At the r2SCAN level, MnScN₂ (manganese scandium nitride) in P2₁/c shows an atomic volume of 10.4 Å^3/atom. At the r2SCAN level, Y₂RuO₅ (yttrium ruthenium oxide) in Pnma shows an atomic volume of 12.9 Å^3/atom. According to r2SCAN, Sr₃Ca₅Mn₈O₂₄ (strontium calcium manganese oxide) in Pmc2₁ has an atomic volume of 10.5 Å^3/atom. According to r2SCAN, Sc₂Mo₃Si₄ (scandium molybdenum silicide) in Pnma has an atomic volume of 15.5 Å^3/atom. At the r2SCAN level, the Co-Pt compound CoPt₃ in P6̄m2 shows an atomic volume of 14.5 Å^3/atom. Experiment gives CoPt3 (Pm-3m) a volume of 14.06 Å³/atom (diffraction). At the r²SCAN+rVV10 level, Co2Zn3Sb4 in P-1 shows an atomic volume of 18.4 Å^3/atom. At the r2SCAN level, the Ti-Fe-Ga compound TiFeGa in Pnma shows an atomic volume of 14.4 Å^3/atom. According to r2SCAN, the Fe-Co compound Fe₃Co₂ in R3̄m has an atomic volume of 11.5 Å^3/atom.